crystal	symmetry	observed	functional	volume per atom [Å³ per atom]
Fe4Rh5In	P4/mmm	-	DFT-r2SCAN	14.1
tetragonal BaAg₂As₂	P4/mmm, #123	BaAg2As2 (I4/mmm): volume 23.02 Å³/atom (295 K, diffraction)	DFT-r2SCAN	23.8
monoclinic Pd₂SnAs	P2₁/c, #14	-	DFT-r2SCAN	18.4
orthorhombic KHg₂CoO₄	I222, #23	-	r2SCAN+U	16.2